DFT results

InGaP2 (Pmn21), Sn substituting for Ga, under -2.25% of biaxial strain in the (001) plane, 1 in 8 by DFT-PBE -> substitutional energy 1.75 eV
GaAlSb2 (R3m), (11-20) surface, 6.6 Å film by DFT-HSE06 -> ionization potential 5.15 eV
rock-salt TiN(001) surface, 6.4 Å slab by DFT (LDA) -> work function 3.20 eV; vs expt.: TiN (Fm-3m): work function 4.7 eV
CoCdAs(100) surface (P4/nmm), 8.0 Å slab by DFT-PBE -> net magnetic moment μ 0.00 μB per atom
HInO2(100) surface (Pmn2_1), 8.3 Å slab by PBE0@PBE -> theoretical E_g^dir 3.848 eV; vs expt.: HInO2 (Pmn21): optical gap 3.7 eV (at an unstated temperature, by diffuse reflectance, on a powder)
Mo4S3Te5 (Cm), neutral Te self-interstitial (Te_i), pure-element reservoirs, 24-atom supercell by DFT (LDA) (remark: doubtful: it includes the strain energy of another functional's geometry) -> formation energy 2.20 eV
Fe2CoPd (P4/mmm) by BLYP -> DOS within ~0.2 eV of E_F 0.718 states/eV per atom, mean magnitude of the group velocity on the Fermi surface 3.384 10⁵ m/s, spin polarization P close to the Fermi level -61.27 %, largest on-site spin moment 2.899 μB
CdGeBr2Cl4, two-dimensional (2D) nanosheet by DFT-PBE (remark: doubtful: it includes the strain energy of another functional's geometry) -> E_mix (reference: CdGeBr6 and CdGeCl6 sheets of the same type) 1.403 meV atom⁻¹
Ti6GaAl5(001) surface (C2/m), 17.8 Å slab by PW91 -> DOS within ~0.2 eV of E_F 0.916 states/eV per atom
SrCa3O4(010) surface (C2/m), 8.6 Å slab by optB88-vdW (remark: doubtful: it includes the strain energy of another functional's geometry) -> surface energy γ 1.66 J m⁻²
MgCdSSe (P3m1), (11-20) surface, 6.3 Å film by DFT-r2SCAN -> surface energy γ 0.49 J m⁻²
NbWCN (Pmm2), W-site Bi (BiW), dopant: Bi, 25% by revPBE -> DOS within ~0.4 eV of E_F 0.265 states/eV per atom
cubic Mg2Sn(111) surface, 15.7 Å slab by revPBE -> electron affinity (EA) 3.17 eV
ZrTiO4(100) surface (Pmma), 3.9 Å slab by DFT-PBEsol -> surface energy γ 0.70 J m⁻²
GaInO3 (R32) by DFT-r2SCAN -> E_f -1.93 eV/atom
wurtzite MgTe (P6_3mc), neutral H interstitial (H_i), 36-site supercell by DFT-r2SCAN (remark: doubtful: the moment doesn't fit the electron count, so bands are partly filled on this k-mesh) -> net spin magnetic moment per cell 0.644 μB, largest on-site spin moment 0.065 μB